DFT results

## Cr3Si-type V3Ge
r²SCAN results
volume: 13.3 Å3/atom
expt.: volume = 13.61 Å³/atom (diffraction)

## Ca2 O1 S1 (P4/mmm, tetragonal)
GGA-PBE results
volume: 19.2 Å3/atom

## Hg1 Pb2 Te3 (P-3m1, trigonal)
LDA results
volume: 30.1 Å3/atom

## zinc-blende Si0.5Ge0.5
PET-OMat-S (machine-learned potential) results
volume: 22.0 Å3/atom